Simulation summary

## monoclinic BiCl6Tb (C2)
r2SCAN+rVV10 results
B0: 12 GPa

## SiSe (P21/c)
r2SCAN meta-GGA results
B0: 20 GPa

## monoclinic Al7FeO32W8 (Cm)
r2SCAN+U results
B0: 257 GPa

## LaTeCl (Pnma)
r2SCAN+rVV10 results
B0: 62 GPa

## rhombohedral Co3Li2NbO8 (R-3m)
r2SCAN+rVV10 results
B0: 155 GPa

## tetragonal zinc orthotitanate (P4322)
r2SCAN meta-GGA results
B0: 179 GPa
measured: Zn2TiO4 (alloy, Fd-3m): bulk modulus 162 GPa (synchrotron XRD in a diamond-anvil cell)

## Rh3BSb (P63/mmc)
r2SCAN meta-GGA results
B0: 200 GPa

## cubic vanadium (Im-3m)
r2SCAN meta-GGA results
B0: 194 GPa
measured: bulk modulus 161.9 GPa (isothermal)

## triclinic Al4Fe3Mn2 (P1)
r2SCAN meta-GGA results
B0: 118 GPa

## cuprostibite (dicopper antimonide)
r2SCAN meta-GGA results
B0: 102 GPa

## ScRhSi2 (Pnma)
r2SCAN meta-GGA results
B0: 150 GPa

## rhombohedral AlO3V (R3c)
r2SCAN+U results
B0: 233 GPa

## tetragonal NaSe4Tl3 (P4/mcc)
r2SCAN meta-GGA results
B0: 26 GPa

## rhombohedral Ag2Li6Sn (R-3m)
r2SCAN+rVV10 results
B0: 37 GPa

## orthorhombic MgZn (Pmma)
r2SCAN meta-GGA results
B0: 58 GPa

## YNiSb (F-43m)
r2SCAN meta-GGA results
B0: 98 GPa

## tetragonal Be3Te4Zn (I-42m)
r2SCAN meta-GGA results
B0: 57 GPa

## FePd2Pt2 (I4/mmm)
r2SCAN meta-GGA results
B0: 210 GPa

## tetragonal HfIr4Y3 (P4/mmm)
r2SCAN meta-GGA results
B0: 155 GPa

## cubic NaNdPt4 (F-43m)
r2SCAN+rVV10 results
B0: 164 GPa

## monoclinic rubidium carbonate (P21/c)
r2SCAN meta-GGA results
B0: 23 GPa

## rhombohedral Bi2Se4Sn (R-3m)
r2SCAN meta-GGA results
B0: 26 GPa

## beta-B4Dy2O9
r2SCAN meta-GGA results
B0: 168 GPa

## InNbO4 (C2/m)
r2SCAN meta-GGA results
B0: 165 GPa
measured: InNbO4 (P2/c): bulk modulus 179 GPa (powder, synchrotron X-ray diffraction under pressure)